When Sr₂ZrTiO₆ (space group P4mm) is calculated with GGA-PBEsol, the density ρ is 5.213 g cm⁻³, the mean nearest-neighbor separation is 2.100 angstrom, the cell length a is 4.003 angstrom, the unit-cell parameter c is 8.157 angstrom and the minimum distance from Ti to any other atom is 1.812 angstrom.
We ran DFT-LDA on Nb₂S₅ (space group Pmmn) and found that its density ρ is 3.352 g cm⁻³, its mean nearest-neighbor separation is 2.261 angstrom, its cell length a is 4.597 angstrom, its unit-cell parameter b is 15.09 angstrom, its unit-cell parameter c is 4.943 angstrom and its average distance from the S site to its first coordination shell is 2.380 angstrom.
When ZrMoCo4 (space group F-43m) is calculated with GGA-PBEsol, the density ρ is 9.429 g cm⁻³, the mean nearest-neighbor separation is 2.497 angstrom, the cell length a is 6.679 angstrom and the average nearest-neighbor distance at the 16-coordinate Zr site is 2.800 angstrom.
We ran PBE+D3(BJ) on AuAlTe2 (space group P-6m2) and found that its density ρ is 6.257 g cm⁻³, its mean nearest-neighbor separation is 2.682 angstrom, its cell length a is 4.538 angstrom, its unit-cell parameter c is 21.39 angstrom and its average distance from the Al site to its first coordination shell is 2.732 angstrom.
In the lab, Cs2HfI6 (Fm-3m) shows a = 11.609 Å (crystal structure determination). We ran GGA-PBEsol on vacancy-ordered double perovskite cesium hexaiodohafnate and found that its density ρ is 5.239 g cm⁻³, its mean nearest-neighbor separation is 3.103 angstrom, its cell length a is 11.52 angstrom and its average nearest-neighbor distance at the 6-coordinate Hf site is 2.826 angstrom.
We ran GGA-PBE on B₄PAs₂Sb (space group Pmm2) and found that its density ρ is 5.003 g cm⁻³, its mean nearest-neighbor separation is 2.045 angstrom, its cell length a is 3.434 angstrom, its unit-cell parameter b is 6.890 angstrom, its unit-cell parameter c is 4.852 angstrom and its average nearest-neighbor distance at the 4-coordinate B site is 2.108 angstrom.
When Na₂TaNbO₆ (space group R-3) is calculated with GGA-PBEsol, the density ρ is 5.822 g cm⁻³, the mean nearest-neighbor separation is 2.064 angstrom, the cell length a is 5.498 angstrom, the unit-cell parameter c is 13.59 angstrom and the average nearest-neighbor distance at the 3-coordinate Na site is 2.406 angstrom.
We ran rev-vdW-DF2 on Ge2Ga2Te5 (space group P-3m1) and found that its density ρ is 6.280 g cm⁻³, its mean nearest-neighbor separation is 2.843 angstrom, its cell length a is 4.131 angstrom, its unit-cell parameter c is 16.51 angstrom and its average nearest-neighbor distance at the 6-coordinate Ga site is 2.919 angstrom.